[r2SCAN meta-GGA] Pb3Si5 (Pmm2), +2% biaxial strain in the (001) plane: near-Fermi-level density of states (DOS, window half-width ≈ 0.2 eV) = 0.192 states/eV per atom, mean in-plane stress σ∥ (positive = tensile) = 1.607 GPa
[GFN1-xTB (tight binding)] In3Al4P4As3 (R3m, rhombohedral): wavenumber of the lowest-lying optical phonon at the Brillouin zone centre (negative if imaginary) = 10.81 cm⁻¹
[GGA-PBEsol] TiVO4 (I-4m2, tetragonal), +2.4% equibiaxial strain in (110): calculated electronic band gap = 0.00 eV
[PET-OMAD-S (machine-learned potential)] YLuSi2O7 (C2, monoclinic), -1.6% equibiaxial strain in (001): E(ε) − E(0) = 3.940 meV atom⁻¹, mean in-plane stress σ∥ (positive = tensile) = -3.067 GPa
[GGA-PBE] chalcopyrite copper indium sulfide, +2% equibiaxial strain in (001): (001) out-of-plane strain = -2.587 %
[SevenNet-l3i5 (machine-learned potential)] AuInSeTe (P3m1, trigonal): bulk modulus K = 44 GPa
[r2SCAN meta-GGA] Fe3GaB (Pm-3m): calculated electronic band gap = 0.00 eV
[GFN1-xTB (tight binding)] WS2 (P63/mmc), -2.4% uniaxial strain along [11-20]: calculated smallest direct gap = 2.141 eV; vs lab value: unstrained WS2 (P63/mmc): smallest direct gap 1.98 eV (300 K, A exciton transition energy, exciton binding not added)
[PBE0] Cd2ZnTe3 (Imm2, orthorhombic), uniaxial strain ε = +1.5% along [001]: calculated smallest direct gap = 2.317 eV
[GGA-PBE] NaScHf2O6 (I-42m), on the lattice of NaScTi2O6: avg. NN distance rNN = 2.037 Å, average of the 6 shortest interatomic distances from the Hf site = 1.983 Å
[GGA-PBEsol] ordered Ge0.25Si0.75O2 (P2/m, monoclinic), uniaxial strain ε = +2% along [100]: E(ε) − E(0) = 2.648 meV atom⁻¹, stress along the uniaxial loading direction (positive for tension) = 5.467 GPa
[GGA-PBE] GaBP2 (R3m, rhombohedral), +2% equibiaxial strain in (0001): E(ε) − E(0) = 8.799 meV atom⁻¹, mean in-plane stress σ∥ (positive = tensile) = 4.264 GPa
[r2SCAN meta-GGA] Au (Fm-3m): elastic constant C44 = 26.10 GPa; vs lab value: C44 42 GPa (fcc, 298 K)
[GGA-PBE] PdNi6AuIn4 (Pmm2, orthorhombic), +1.6% equibiaxial strain in (001): a-axis length = 4.490 Å, b = 5.275 Å, c lattice constant = 8.755 Å, ρ = 8.927 g/cm³, avg. NN distance rNN = 2.569 Å, d_min(Pd–first shell) = 2.530 Å
[MACE-MPA-0 (machine-learned potential)] Ga3PAs2 (P3m1, trigonal): elastic constant C44 = 34.16 GPa, Poisson's ratio from the Hill-averaged bulk and shear moduli = 0.273, theoretical Vickers hardness (Hv, empirical model) = 5.775 GPa, vL (polycrystal) = 5.073 km s⁻¹, isotropic aggregate VS = 2.835 km s⁻¹, Debye characteristic temperature from elastic data = 331.9 K
[GGA-PBE] hexagonal close-packed technetium, uniaxial strain ε = +1.2% along [1-100]: near-Fermi-level density of states (DOS, window half-width ≈ 0.2 eV) = 1.049 states/eV per atom, average band velocity magnitude at EF = 4.781 10⁵ m/s, E(ε) − E(0) = 2.390 meV atom⁻¹, stress along the uniaxial loading direction (positive for tension) = 4.038 GPa
[GGA-PBEsol] ordered Ga0.75Al0.25N (Pm, monoclinic), pressurized to 10 GPa: effective mass of electrons = 0.23 mₑ
[optB88-vdW] CuInI3Br (Cm, monoclinic) (remark: doubtful: it includes the strain energy of another functional's geometry): formation enthalpy = -0.71 eV/atom
[MEAM (force field)] Mn2Fe2CoNi3 (P4mm, tetragonal), -1.5% equibiaxial strain in (001): E(ε) − E(0) = 4.395 meV atom⁻¹, mean in-plane stress σ∥ (positive = tensile) = -4.198 GPa
[GGA-PBEsol] Ti5CN4 (I4/m, tetragonal): volume = 9.4 Å³ per atom
[CHGNet 0.3.0 (machine-learned potential)] Sr2HfMnO6 (P4/mmm) (remark: not the ground state): modulus of rigidity (Hill average) = 69.56 GPa, Young's modulus (Voigt–Reuss–Hill average) = 177.7 GPa, elastic constant C11 = 236.3 GPa, elastic constant C12 = 74.22 GPa, elastic constant C13 = 72.32 GPa, elastic constant C33 = 292.2 GPa
[PET-MAD-S 1.6 (machine-learned potential)] ZnHfO3 (R3c, rhombohedral), strained +3% in shear between [11-20] and [0001]: E(ε) − E(0) = 2.742 meV atom⁻¹, shear stress τ = 2.504 GPa
[PET-MAD-S 1.6 (machine-learned potential)] Cs2CdPbF6 (Fm-3m, cubic): modulus of rigidity (Hill average) = 21.67 GPa, Young's modulus (Voigt–Reuss–Hill average) = 57.02 GPa, elastic constant C11 = 103.0 GPa, elastic constant C12 = 25.85 GPa, elastic constant C44 = 14.43 GPa, Poisson's ratio from the Hill-averaged bulk and shear moduli = 0.316
[r2SCAN meta-GGA] silver selenide (P21/c, monoclinic): ρ = 7.655 g/cm³, avg. NN distance rNN = 2.663 Å, a-axis length = 7.382 Å, b = 4.851 Å, c lattice constant = 7.626 Å, β (conventional cell) = 110.5 degrees; vs lab value: Ag2Se (P21/c): a = 4.296, b = 6.998 Å (nanostructure, powder XRD, on the paper's own axes); Ag2Se (P212121): density 8.216 g/cm³ (288 K)